Computed values

RPA@r2SCAN gives trigonal Li2SnF6 (space group P-31m) (remark: doubtful: it includes the strain energy of another functional's geometry) a formation enthalpy of -2.93 eV/atom.
PBEsol predicts that rhombohedral Mo6Ni7 (space group R-3m) (+3% uniaxial strain along [1-100]) has a DOS near E_F (about ±0.4 eV) of 1.195 states/eV per atom, a strain energy of 8.556 meV per atom and a uniaxial stress σ (positive in tension) of 7.766 GPa.
rev-vdW-DF2 predicts that orthorhombic CS2 (space group Pbcn) has a hole effective mass (harmonic mean over directions) of 1.094 m0.
LDA gives triclinic C3F6 (space group P-1) a volume per atom of 11.1 Å³ per atom.
MACE-MPA-0+D3(BJ) (machine-learned potential) predicts that tetragonal MgSn5O6 (space group P4mm) (-2% biaxial strain in the (001) plane) has a volume per atom of 17.6 Å³ per atom.
PBEsol predicts that SiMnSe4 (space group C2/m) (remark: doubtful: it includes the strain energy of another functional's geometry) has a formation enthalpy of -0.43 eV/atom.
GW (G0W0 from HSE06) predicts that monoclinic ordered CuInTe1.5S0.5 (space group C2) (+1.6% uniaxial strain along [001]) has a computed min. direct gap of 0.955 eV.
HSE06 predicts that monoclinic HfV2Te4 (space group Cm) has a magnetization M of 0.00 μB per atom.
HSE06 gives Sc2Ni9Ga (space group P4/mmm) (remark: doubtful: the cells may be in different spin or electronic states, so their differences needn't come from the stated change) a DOS near E_F (about ±0.4 eV) of 0.306 states/eV per atom, a near-E_F spin polarization of -37.54 % and a largest on-site spin moment of 0.644 μB.
LDA predicts that Pt2SeO (space group P4/mmm) (remark: doubtful: it includes the strain energy of another functional's geometry) has a formation enthalpy of 0.33 eV/atom.
r2SCANh gives monoclinic Ga3BAs4 (space group Cm) a computed min. direct gap of 1.158 eV.
r2SCAN predicts that monoclinic Zr4RuSi4 (space group C2/m) has a crystallographic density D_x of 6.221 g/cc, a mean nearest-neighbour distance of 2.558 Å, a unit-cell parameter a of 9.875 Å, a b-axis length of 3.811 Å, a unit-cell edge length c of 8.694 Å and a lattice parameter β (conventional cell) of 109.3 degrees.
r2SCAN+D3(BJ) predicts that triclinic As4SO7 (space group P-1) (at 1.5 GPa) (remark: doubtful) has a hole effective mass (harmonic mean over directions) of 1.298 m0.
PET-MAD-S 1.6 (machine-learned potential) gives SC16 GaAs (space group Pa-3) a volume per atom of 21.1 Å³ per atom. In the lab, GaAs (F-43m) shows a volume of 22.59 Å³/atom (diffraction).
rVV10 gives orthorhombic C6H2Br2N2O (space group P212121) a volume per atom of 13.8 Å³ per atom. When C6H2Br2N2O (P212121) is measured, the volume is 13.87 Å³/atom (200 K, diffraction).
M06 gives Ca2SiSe4 (space group P21/m) a computed energy band gap of 3.63 eV.
WC gives tetragonal Ti3Ru2Fe (space group P4/mmm) a DOS near E_F (about ±0.2 eV) of 0.322 states/eV per atom.
HSE06 gives trigonal MgZn5S4Se2 (space group P3m1) (at 2 GPa) a change in cell volume of -2.667 %.
PBEsol predicts that orthorhombic CoPdNi (space group Imm2) (+0.8% biaxial strain in the (001) plane) has a maximum first-shell bond length around cobalt of 2.689 Å and an out-of-plane strain ε_⊥ for the (001) orientation of -0.721 %.
PBEsol predicts that monoclinic CoPd3In2 (space group Cm) has a crystallographic density D_x of 10.71 g/cc, a mean nearest-neighbour distance of 2.654 Å, a unit-cell parameter a of 12.09 Å, a b-axis length of 3.894 Å, a unit-cell edge length c of 8.003 Å and a lattice parameter β (conventional cell) of 91.35 degrees.
AM05 predicts that In2GaBN4 (space group R3m) has a computed min. direct gap of 0.483 eV.
HSE06 predicts that ZnNi5 (space group Cmmm) (+3% uniaxial strain along [100], other dimensions held) has a magnetization M of 0.58 μB per atom.
r2SCAN predicts that M'-LuTaO4 (space group P2/c) (+2% biaxial strain in the (100) plane) has a maximum first-shell bond length around lutetium of 2.699 Å and an out-of-plane strain ε_⊥ for the (100) orientation of -1.132 %.
HSE06 predicts that Hf2Ni2AlAs (space group I-42d) (remark: doubtful) has a hole effective mass (harmonic mean over directions) of 0.491 m0.
optB88-vdW predicts that monoclinic Sc3CuPd (space group P2/m) has a DOS near E_F (about ±0.2 eV) of 1.064 states/eV per atom.
optB86b-vdW gives NbW2Te6 (space group Cm) a computed energy band gap of 0.00 eV.
r2SCAN gives monoclinic Ta7VC4 (space group Pm) a volume per atom of 13.5 Å³ per atom.
M06-SX predicts that trigonal Y2Pt4CdGa (space group P-3m1) has a computed energy band gap of 0.00 eV.
LAK gives orthorhombic CoPt5 (space group Cmmm) a DOS near E_F (about ±0.2 eV) of 0.710 states/eV per atom, a near-E_F spin polarization of -20.35 % and a largest on-site spin moment of 2.341 μB.
HSE06 gives orthorhombic Cd3SeTe2 (space group C222) (remark: doubtful) a computed min. direct gap of 1.034 eV.
r2SCAN gives Ba2HfZrF12 (space group C222) (remark: doubtful) a CBM effective mass of 8.38 m0.
PET-OMat-S (machine-learned potential) gives Ta2Ru3CrN6 (space group C2/m) a formation enthalpy of -0.16 eV/atom.